Simulation summary

According to r2SCAN+D3(BJ)-ATM, the (10-10) surface of Ti4In3 (P63/m) (13.8 Å film) has a DOS within ~0.2 eV of E$_{F}$ of 1.164 states/eV per atom.

At the HSE level, vanadium on the Si site in Co$_{3}$Si (P6$_{3}$/mmc, hexagonal) (site fraction 1/6) shows a ΔE$_{sub}$ of 1.04 eV.

At the MACE-MPA-0 (machine-learned potential) level, Pd6InBi2 (P-62m) shows a ΔE$_{f}$ of -0.32 eV/atom.

At the r²SCAN level, Co$_{2}$NiSi$_{3}$ (P$\bar{3}$m1, trigonal) shows an a-axis length of 3.897 angstrom, a cell length c of 4.787 angstrom, a D$_{calc}$ of 6.878 g/cm3, a mean nearest-neighbor separation of 2.365 angstrom and a minimum atomic pair distance r$_{min}$ of 2.359 angstrom.

At the r²SCAN level, N on the O site (NO) in FrYO$_{2}$ (P6$_{3}$/mmc, hexagonal) (site fraction 1/16) shows an a-axis length of 3.587 angstrom, a cell length c of 13.90 angstrom, a mean dopant–neighbour distance over the 3 closest atoms of 2.424 angstrom and a volume change per atom of 0.617 %.

According to vdW-DF3-opt1, TiTa5NiPt (Pmm2) has a calculated band gap E$_{g}$ of 0.00 eV.

According to HSEsol, Te on the S site (TeS) (next to 2 Sn and 1 Ti) in a sheet of TiSn$_{3}$S$_{2}$Se$_{6}$ (doped with 25% tellurium) has a calculated largest spacing between adjacent energy levels near the Fermi level of 0.616 eV and a calculated electronic gap between occupied and empty levels of 0.616 eV.

According to GGA-PBEsol, the (001) surface of LaSn (Cmcm) (6.6 Å film) has a DOS within ~0.2 eV of E$_{F}$ of 1.405 states/eV per atom.

According to r²SCAN, Cs$_{2}$K$_{2}$Mg$_{4}$SbAs$_{3}$ (I4mm, tetragonal) has a bulk modulus B$_{0}$ of 21 GPa.

At the HSE level, the neutral Cu interstitial (Cu$_{i}$) in BaOsBiO$_{6}$ (P312, trigonal) (27-atom host supercell) shows a DOS within ~0.4 eV of E$_{F}$ of 0.008 states/eV per atom, a total spin moment m$_{s}$ of the cell of 4 Bohr magnetons and a highest spin moment of any atom of 0.868 Bohr magnetons.

According to mBEEF, a sheet of AgBrCl (Cm, monoclinic) (3L) has a calculated band gap E$_{g}$ of 0.00 eV.

According to r²SCAN, Ta$_{2}$Nb (P$\bar{3}$m1, trigonal) (remark: doubtful: two programs disagree under PBEsol) has a refractive index at 589 nm of 2.294.

At the PBEsol+SOC level, CoNi$_{3}$Cu$_{2}$Al$_{6}$ (P4mm, tetragonal) shows a DOS within ~0.4 eV of E$_{F}$ of 0.349 states/eV per atom, a highest spin moment of any atom of 0.364 Bohr magnetons and a highest atom-resolved orbital moment m$_{L}$ in absolute value of 0.015 Bohr magnetons.

At the r²SCAN level, Ti$_{3}$Co$_{2}$Pd$_{2}$As$_{4}$ (Pm, monoclinic) shows a DOS within ~0.4 eV of E$_{F}$ of 0.633 states/eV per atom.

At the MACE-MPA-0 (machine-learned potential) level, the (10$\bar{1}$0) surface plane of MgYPd$_{4}$Sn$_{2}$ (R$\bar{3}$m, rhombohedral) (thickness t = 6.7 Å) shows a surface energy of 1.03 J/m2.

At the HSE level, Ag substituting for Co in C15 NbCo2 (Fd-3m) (1 in 16) shows a DOS within ~0.4 eV of E$_{F}$ of 0.826 states/eV per atom.

According to HSE12, YTiGe (I4/mmm, tetragonal) has a calculated band gap E$_{g}$ of 0.00 eV.

According to r²SCAN, the (1 0 1) surface plane of VCr$_{4}$Al (P4/mmm, tetragonal) (thickness t = 8.2 Å) (remark: doubtful: the run may have ended in a false, metastable or unconverged electronic or spin state) has a total magnetic moment per atom of 0.22 Bohr magnetons per atom.

According to SG4, Bi on the Ca site (BiCa) in SrCaNb$_{2}$O$_{6}$ (I$\bar{4}$2m, tetragonal) (site fraction 1/4) (remark: doubtful: it includes the strain energy of another functional's geometry) has a ΔE$_{sub}$ of 5.38 eV.

According to BLYP, F on the O site (FO) in La$_{3}$BiO (R$\bar{3}$m, rhombohedral) (site fraction 1/7) (remark: doubtful: it includes the strain energy of another functional's geometry) has a ΔE$_{sub}$ of 0.91 eV.

At the PBEsol+D3(BJ) level, a sheet of As$_{2}$SSe$_{2}$ (R$\bar{3}$m, rhombohedral) (2L) shows an ionization energy of 5.10 eV.

At the MACE-MPA-0 (machine-learned potential) level, Ca4Cd3CuO8 (I4/mmm) shows a V/N of 14.0 Å³ per atom.

At the r²SCAN level, BeCdSn$_{2}$As$_{4}$ (I$\bar{4}$2m, tetragonal) shows a calculated band gap E$_{g}$ of 0.29 eV.

At the HSE level, the (1 1 0) surface plane of RhSn$_{4}$ (Ccce, orthorhombic) (thickness t = 11.1 Å) (remark: doubtful: it includes the strain energy of another functional's geometry) shows a surface energy of 0.74 J/m2.

According to HSE, a neutral Te interstitial in Hg7ZnTe8 (Amm2) (32-atom cell, from the pure elements) (remark: doubtful: it includes the strain energy of another functional's geometry) has a formation energy E$_{f}$ of 1.71 eV.

At the r²SCAN level, the (1 1 0) surface plane of Fe$_{5}$CoPt$_{4}$ (Pmmm, orthorhombic) (thickness t = 4.3 Å) shows a WF of 4.75 eV.

In experiments on undoped B3Si (Imma), the band gap is 2.0 eV (diffuse reflectance). According to HSE, Sn on the Si site (SnSi) (site 2 of 2) in β-B$_{3}$Si (site fraction 1/8) has a calculated largest spacing between adjacent energy levels near the Fermi level of 1.672 eV and a calculated electronic gap between occupied and empty levels of 1.672 eV.

According to GGA-PBEsol, Sr$_{3}$Sn$_{4}$Sb (I4/mcm, tetragonal) has a DOS within ~0.4 eV of E$_{F}$ of 0.490 states/eV per atom.

According to GGA-PBEsol, the neutral Co vacancy (VCo) in TiNbMoCo (F$\bar{4}$3m, cubic) (32-atom supercell, elemental reference states) has a formation energy E$_{f}$ of 2.72 eV.

Measurements on undoped CuGaO2 (R-3m) find a band gap of 2.55 eV (powder, optical absorption). According to HSE, Be substituting for Cu in delafossite CuGaO2 (R-3m) (14.3% Be) has a calculated largest spacing between adjacent energy levels near the Fermi level of 1.881 eV and a calculated electronic gap between occupied and empty levels of 0.000 eV.

At the vdW-DF3-opt1 level, a neutral Y-on-In antisite in Y2InP (R-3m) (28-atom cell) shows a DOS within ~0.4 eV of E$_{F}$ of 0.647 states/eV per atom.

According to r²SCAN, Sb on the Ta site (SbTa) in Ta$_{2}$NbN$_{3}$ (P6$_{3}$/mmc, hexagonal) (site fraction 1/16) has an a-axis length of 2.925 angstrom, a cell length c of 17.72 angstrom, a mean dopant–neighbour distance over the 6 closest atoms of 2.444 angstrom and a volume change per atom of 1.500 %.